- Br6GeK2Pb (R3): DFT-r2SCAN (remark: without LO-TO splitting) top zone-centre optical mode 168 cm⁻¹
- CsCl-type AlRu, (110) in-plane biaxial strain of +1%, no out-of-plane cell relaxation: DFT-r2SCAN ρ(300 K) 7.3 micro-ohm cm; vs experiment: unstrained AlRu (Pm-3m): resistivity 14.3 μΩ cm (polycrystal, 300 K, van der Pauw)
- wurtzite GaP (P63mc): GFN1-xTB (tight binding) energy relative to zinc blende 7.12 meV atom⁻¹
- AlPS4 (I-4): DFT-PBEsol formation energy per atom -0.58 eV atom⁻¹
- HgLi2MgN2 (R3m): DFT-PBEsol volume 11.7 A^3/atom
- AgC2Pd (R-3m): TM formation energy per atom 1.67 eV atom⁻¹
- Ag7Cu (Fm-3m): GFN1-xTB (tight binding) softest optical mode frequency at q = 0 (negative if unstable) 51.65 cm⁻¹
- Ag2AlInS3Se (P1): DFT-PBEsol polycrystalline longitudinal sound velocity 4.280 km s⁻¹, aggregate shear-wave velocity VS 1.916 km s⁻¹, elastic-constant Debye temperature TD 226.2 K
- ZrAl2Ge (I4/mmm): DFT-HSE06 DOS within ~0.2 eV of EF 0.306 states/eV per atom, Fermi-surface average of vF 6.622 10⁵ m/s
- CrNb4 (I4/m): DFT-PBEsol bulk modulus B0 192 GPa
- Al3NiSc3Si2 (P-62m): LDA (VWN) DOS within ~0.2 eV of EF 0.458 states/eV per atom
- AlCaF6 (Fm-3m), uniaxially strained by -0.75% along [111]: DFT (LDA) volume 15.6 A^3/atom
- FeLaMnSi2 (I-4m2): DFT-r2SCAN softest optical mode frequency at q = 0 (negative if unstable) 127.0 cm⁻¹
- NScSnZr (P63mc): optB88-vdW DOS within ~0.2 eV of EF 0.407 states/eV per atom
- Al4NbRh2Ru4Ti (C2/m): DFT-r2SCAN ρ 8.539 g/cm3, ⟨dNN⟩ 2.598 Å, cell length a 8.615 Å, b-axis length 6.146 Å, c 6.666 Å, cell angle beta (conventional cell) 108.8 °
- Hf2N2TaTi (Amm2): PET-MAD-S 1.6 (machine-learned potential) formation energy per atom -1.31 eV atom⁻¹
- In2Al4P5As (P3m1): DFT-PBEsol softest optical mode frequency at q = 0 (negative if unstable) 41.01 cm⁻¹, mean phonon thermal conductivity κph at a temperature of 300 K 22.29 W/(m·K), in-plane (⊥ c) lattice thermal conductivity at 300 K 28.11 W/(m·K), average lattice thermal conductivity of the isotopically pure crystal at 300 K 22.32 W/(m·K)
- Mg3Y2Sc (P4/mmm): rSCAN (remark: doubtful: it includes the strain energy of another functional's geometry) formation energy per atom -0.10 eV atom⁻¹
- AlY2 (I4/mcm): DFT (LDA) DOS within ~0.2 eV of EF 1.636 states/eV per atom
- BaMn2OP2 (P4/mmm): SevenNet-l3i5 (machine-learned potential) VRH shear modulus G 35.81 GPa, E_Hill 96.08 GPa, maximum phonon frequency at Γ (simulation cell) 534.0 cm⁻¹, isotropic Poisson ratio (VRH) 0.341, polycrystalline longitudinal sound velocity 5.342 km s⁻¹, aggregate shear-wave velocity VS 2.622 km s⁻¹
- CaCs2S2 (Ibam): DFT-PBEsol maximum phonon frequency at Γ (simulation cell) 309.1 cm⁻¹
- B3 OZn, uniaxially strained by +4.5% along [001]: DFT-PBEsol (remark: without LO-TO splitting) top zone-centre optical mode 403 cm⁻¹; vs experiment: unstrained OZn (P63mc): highest zone-centre phonon 551.7 cm⁻¹ (single crystal, 10 K, inelastic neutron scattering)
- Sr2MgAl (P4mm): HISS bulk modulus B0 22 GPa
- AuCs3I2 (I4/mmm): PET-MAD-S 1.6+D3(BJ) (machine-learned potential) bulk modulus B0 10 GPa
- As2CNTi4 (P-3m1), at the lattice parameters of Ti4CSb2N: DFT-PBEsol ρ(300 K) 44.3 micro-ohm cm
- wurtzite MgTe, pressurized to 2 GPa: DFT-PBEsol softest optical mode frequency at q = 0 (negative if unstable) 31.06 cm⁻¹, mean phonon thermal conductivity κph at a temperature of 300 K 4.520 W/(m·K), in-plane (⊥ c) lattice thermal conductivity at 300 K 4.232 W/(m·K), lattice contribution to the c-axis thermal conductivity at 300 K 5.098 W/(m·K), average lattice thermal conductivity of the isotopically pure crystal at 300 K 4.625 W/(m·K)
- Be2MgS4Zn (P-42m): DFT (LDA) softest optical mode frequency at q = 0 (negative if unstable) 114.5 cm⁻¹
- BeSe2Zn (R-3m): DFT-HSE06 (remark: without LO-TO splitting) top zone-centre optical mode 369 cm⁻¹
- AgAu3Ta6 (Amm2): DFT-r2SCAN volume 17.5 A^3/atom
- α′-Ag3In (Pm-3m): DFT (LDA) volume 17.0 A^3/atom; vs experiment: volume 17.79 Å³/atom (diffraction)
- BCaKN2 (I-4m2): PET-OMAD-S (machine-learned potential) formation energy per atom -0.76 eV atom⁻¹
- Ag2GaInSe4 (I-42m): DFT-PBEsol softest optical mode frequency at q = 0 (negative if unstable) 31.90 cm⁻¹